SOGGA gives LaRhAs (I4₁md) a volume of 21.1 Å³/atom. Experimentally, it has a volume of 21.84 Å³/atom (diffraction).
r2SCAN meta-GGA predicts that HfNbC₂ (R-3m) (+2% (11-20) biaxial strain) has a volume of 12.2 Å³/atom.
vdW-DF2 gives VCdI₄ (C2/m) a volume of 38.4 Å³/atom.
DFT (PBEsol) predicts that SnPb₂SiO₈ (P2/m) has a volume of 12.0 Å³/atom.
r2SCAN meta-GGA gives Zr₃FeRh₂ (P4/mmm) a volume of 17.3 Å³/atom.
PET-OMat-S+D3(BJ) (machine-learned potential) predicts that tetradymite-type Bi₂Te₂Se (R-3m) has a volume of 31.6 Å³/atom.
DFT-LDA gives CoAg₃C₆As₆ (P-31m) (remark: doubtful: it relaxed to a cell whose proportions differ from the given one's by over 8%) a volume of 20.2 Å³/atom.
HSE06 hybrid DFT predicts that TiNbMoCu₅ (P4/mmm) has a volume of 13.6 Å³/atom.
DFT (PBEsol) gives IrW₃O₈ (Immm) a volume of 11.0 Å³/atom.
r2SCAN meta-GGA gives GaBP₂ (P3m1) (+2.4% (10-10) biaxial strain) a volume of 16.4 Å³/atom.
PET-MAD-S 1.6+D3(BJ) (machine-learned potential) gives GaAl₂P₃ (I-4m2) (+2% (001) biaxial strain) a volume of 20.5 Å³/atom.
r2SCAN+rVV10 gives PdTeSe (P2₁/c) a volume of 22.7 Å³/atom.
r2SCAN meta-GGA predicts that Te (tellurium) (P3₁21) (+0.5% [0001] uniaxial strain) has a volume of 36.4 Å³/atom. Experiment gives unstrained Te (P3221) a volume of 33.77 Å³/atom (diffraction).
DFT (PBEsol) gives Si₂Te₃S (C2) a volume of 29.8 Å³/atom.
DFT (PBEsol) predicts that RbHS (rubidium hydrosulfide) (P2₁/m) (-1.5% (010) biaxial strain) has a volume of 25.1 Å³/atom.
r2SCAN meta-GGA predicts that Au₂Ag₃ (I4/mmm) (at a pressure of 3 GPa) has a volume of 17.1 Å³/atom.
DFT (PBEsol) gives MgNiCuZn (F-43m) a volume of 12.9 Å³/atom.
vdW-DF3-opt1 predicts that NbCdI₄ (C2/m) has a volume of 33.1 Å³/atom.
DFT-LDA predicts that chalcopyrite cadmium silicon arsenide has a volume of 23.0 Å³/atom.
HSE06 hybrid DFT predicts that Y₃Ag₂AuCu₃In₃ (Imm2) has a volume of 19.9 Å³/atom.
PET-MAD-S 1.6 (machine-learned potential) gives NbNS (Immm) a volume of 14.4 Å³/atom.
PET-OMat-S (machine-learned potential) gives Mg₂La₃In (Cmmm) a volume of 31.1 Å³/atom.
PET-OMat-S (machine-learned potential) predicts that Zn4InGaO7 (P63/mmc) (+1% uniaxial strain along [1-100]) has a volume of 12.4 Å³/atom.
mBEEF predicts that anti-La2O3-type magnesium nitride has a volume of 11.3 Å³/atom.
SevenNet-0 (machine-learned potential) gives KNO3 (R3m) a volume of 16.4 Å³/atom. Experimentally, it has a volume of 15.53 Å³/atom (298 K, diffraction).
Stillinger-Weber (force field) gives CdZnS₂ (Pmn2₁) a volume of 22.2 Å³/atom.
DFT (PBEsol) predicts that CdZn₃Se₄ (P-4m2) (-1.5% (110) biaxial strain) has a volume of 23.4 Å³/atom.
r2SCAN meta-GGA gives CaGaP (P4/nmm) a volume of 23.4 Å³/atom.
PET-OMat-S (machine-learned potential) predicts that LiNbO₂ (lithium niobite) (P6₃/mmc) (+2.4% (11-20) biaxial strain) has a volume of 10.2 Å³/atom. As measured, unstrained LiNbO2 (P63/mmc) has a volume of 9.66 Å³/atom (diffraction).
LAK predicts that AlBP₂ (Pmn2₁) has a volume of 16.0 Å³/atom.
r2SCAN+rVV10+SOC gives AgPbSeF (P4/nmm) (-0.5% (001) biaxial strain) a volume of 19.8 Å³/atom.
DFT-LDA predicts that hexagonal delafossite ScCuO₂ (-2% [1-100] uniaxial strain) has a volume of 12.1 Å³/atom. In experiments on unstrained ScCuO2 (P63/mmc), the volume is 12.77 Å³/atom (100 K, diffraction).